First-principles data

When trigonal Cs2PbF6 (P-3m1, #164) (at 6 GPa) is calculated with hybrid DFT (HSE06), the computed E_g is 5.91 eV.

When orthorhombic RbLi2Sb (Amm2, #38) is calculated with hybrid DFT (HSE06), the computed E_g is 1.15 eV.

When tetragonal AgBiOSe (P4/nmm, #129) (ε_biax = +3% in the (110) plane, all other strains zero) is calculated with DFT (r2SCAN), the computed E_g is 0.60 eV. Experiment gives unstrained AgBiOSe (P4/nmm) a band gap of 0.95 eV (powder, diffuse reflectance).

We ran hybrid DFT (HSE06) on rhombohedral MgAl4As4Se (R3m, #160) and found that its computed E_g is 2.03 eV.

When orthorhombic TaCoAl (Imma, #74) is calculated with GAM, the computed E_g is 0.00 eV.

When hexagonal GaBNAs (P-6m2, #187) (at 0.5 GPa) is calculated with HSE06+D3(BJ), the computed E_g is 0.34 eV.

We ran hybrid DFT (HSE06) on ZrTaCoSi2 (F222) and found that its computed E_g is 0.00 eV.

When orthorhombic InB4N5 (Imm2, #44) (at 1.5 GPa) is calculated with hybrid DFT (HSE06), the computed E_g is 3.12 eV.

We ran r2SCAN+D3(BJ)-ATM+SOC on monoclinic GeTiO4 (Cc, #9) (ε_biax = -2% in the (100) plane) and found that its computed E_g is 4.71 eV.

When orthorhombic Sr2CdBi2 (Cmc21, #36) is calculated with evGW0@r2SCAN, the computed E_g is 0.42 eV.

We ran vdW-DF2 on HfZrNi4Cu6 (Immm) and found that its computed E_g is 0.00 eV.

When cubic SrAg2In (F-43m, #216) is calculated with hybrid DFT (HSE06), the computed E_g is 0.00 eV.

When monoclinic InTaSe4 (P2/c, #13) (ε_[100] = +1%, uniaxial) is calculated with HISS+SOC (remark: doubtful), the computed E_g is 0.48 eV.

We ran DFT (r2SCAN) on Ga2TeSe (R-3m) (+1.5% shear strain between [11-20] and [1-100]) and found that its computed E_g is 0.00 eV. In the lab, GaTe0.5Se0.5 (alloy, monoclinic, C2/m) shows a band gap of 1.8 eV (nanostructure, photoluminescence).

When monoclinic Mg2CdZnSe4 (Cm, #8) is calculated with hybrid DFT (HSE06), the computed E_g is 2.58 eV.

We ran WC on tetragonal BeZnSe2 (P-4m2, #115) ([001] axis strained by +2%, remaining dimensions unchanged) and found that its computed E_g is 2.11 eV.